Computed values

Compound; Space group; Case; Functional; Remark; Result; experiment
GaAuO2; R-3m; -; PBEsol; -; volume 12.0 Å³ per atom; -
ZnSrBa; P4/mmm; -; r²SCAN; -; "electronic density of states near the Fermi level (within about 0.2 eV) 0.904 states/eV per atom; isotropically averaged Drude plasma energy 3.371 eV; intraband plasma energy for polarisation parallel to the basal plane 3.648 eV; c-axis Drude plasma frequency 2.733 eV; (ρλ)_avg over directions 20.29 10⁻¹⁶ Ω m²; basal-plane ρλ 17.50 10⁻¹⁶ Ω m²"; -
Cu8Cr; I4/mmm; -; PBEsol; -; "elastic constant C13 140.4 GPa; elastic constant C33 197.4 GPa; elastic constant C44 89.83 GPa; highest spin magnetic moment among all atomic sites 3.172 μ_B; Hill-averaged Poisson ratio 0.342; longitudinal sound speed in the polycrystalline material 5.139 km s⁻¹"; -
AuCoSr2N; P4/mmm; -; PBEsol; -; volume 20.0 Å³ per atom; -
2H-WSe2; P63/mmc; [11-20] axis strained uniaxially by -1%; MACE-MPA-0+D3(BJ) (machine-learned potential); -; volume 20.5 Å³ per atom; unstrained WSe2 (P63/mmc): volume = 20.26 Å³/atom (diffraction)
BiRb2CsF6; R3; biaxial ε_∥ = -0.5%, (0001) plane; HSEsol; -; "calculated smallest direct gap 6.224 eV; energy relative to the unstrained structure 0.169 meV atom⁻¹; direction-averaged in-plane stress σ_ip (positive for tension) -0.235 GPa"; -
W2VHf; Cmmm; -; optB88-vdW; -; "electronic density of states near the Fermi level (within about 0.2 eV) 1.005 states/eV per atom; Fermi velocity averaged over the Fermi surface 4.100 10⁵ m/s"; -
chalcopyrite CuGaTe2; I-42d; -3% uniaxial strain along [110]; PBEsol+D3(BJ); -; volume 25.5 Å³ per atom; -
Cd5MgS4Se2; Pmm2; -; SCAN; doubtful: it includes the strain energy of another functional's geometry; E_form -0.90 eV/atom; -
Pd2SrRaO6; P3m1; -; r²SCAN; -; "one-third of the trace of the high-frequency dielectric tensor 5.207; orientationally averaged refractive index in the long-wavelength limit 2.282"; -
Ta3NbAl4; Pm; -; r²SCAN; -; calculated electronic band gap 0.00 eV; -
hexagonal Mn3Ge; P63/mmc; biaxial ε_∥ = -1.2%, (11-20) plane; r²SCAN; -; "a-axis lattice constant 5.408 Å; lattice parameter c 4.331 Å; mass density 7.130 g/cm^3; mean nearest-neighbour distance 2.661 Å; shortest bond length from Ge to its first coordination sphere 2.659 Å; longest Ge bond length in the first coordination shell 2.737 Å"; unstrained Mn3Ge (D0_19, P63/mmc): a = 5.347 Å (composition Mn3.4Ge)
ordered Hg0.2Zn0.8Se0.4Te0.6; R3m; -; r²SCAN; -; volume 27.5 Å³ per atom; -
B19 TiPd; Pmma; +3.38% shear strain between [001] and [100]; r²SCAN; -; "mean nearest-neighbour distance 2.705 Å; shortest bond length from Ti to its first coordination sphere 2.705 Å; longest Ti bond length in the first coordination shell 3.106 Å"; -
Pd5CdAs; P4/mmm; -; SCAN; -; electronic density of states near the Fermi level (within about 0.2 eV) 0.328 states/eV per atom; -
ordered NbOI0.5Br1.5; P1; +3% axial strain along [010] at fixed cross-section; r2SCAN+D3(BJ); -; "mean nearest-neighbour distance 2.261 Å; shortest bond length from O to its first coordination sphere 1.821 Å; longest O bond length in the first coordination shell 2.062 Å"; -
Ag4Al3; Immm; -; AM05; -; electronic density of states near the Fermi level (within about 0.4 eV) 0.260 states/eV per atom; -
Ba2SrAs2; P-3m1; -0.75% biaxial strain in the (0001) plane; r²SCAN; -; volume 36.4 Å³ per atom; -
ZrV2N; Cmmm; -; PBEsol; -; E_form -0.83 eV/atom; -
Ba2MgB2O6; R-3m; -; r²SCAN; -; "lowest Γ-point phonon frequency excluding acoustic modes (imaginary reported as negative) 62.03 cm-1; mean phonon thermal conductivity κ_ph at a temperature of 300 K 3.381 W/(m·K); phonon thermal conductivity perpendicular to the c-axis at 300 K 3.845 W/(m·K); direction-averaged lattice contribution to the thermal conductivity at 300 K with every element isotopically pure 3.404 W/(m·K)"; -
Al3Rh2Mo; P4/mmm; -; PET-MAD-S 1.6 (machine-learned potential); without LO-TO splitting; highest Γ-point phonon frequency 392 cm-1; -
TaNi5; F-43m; +2.4% uniaxial strain along [111], other dimensions held; r²SCAN; -; calculated electronic band gap 0.00 eV; -
Cu4PdSb; F-43m; -; r²SCAN; -; lowest Γ-point phonon frequency excluding acoustic modes (imaginary reported as negative) 44.05 cm-1; -
MoNbTi2N2; Imm2; same cell size and shape as Ti2VMoN2; PBEsol; -; ρ(300 K) 65.9 micro-ohm cm; -